Calculated properties

Ba$_4$BiI$_5$ in Immm, orthorhombic, shear strain of +1.12% between the [010] and [001] directions by GW (G0W0@r2SCAN) => calculated minimum direct band gap 2.464 eV
K$_2$UO$_4$ in I4/mmm, tetragonal by hybrid DFT (HSE06) => calculated minimum direct band gap 4.093 eV
Cu3AsS4 in I-42m by hybrid DFT (HSE06) => calculated minimum direct band gap 0.940 eV [measured: band gap = 1.2 eV]
Cd$_2$Al$_2$Se$_3$Te$_2$ in P$\bar{3}$m1, trigonal, +3% biaxial strain in (0001), no Poisson relaxation by r2SCAN+D4 => calculated minimum direct band gap 1.513 eV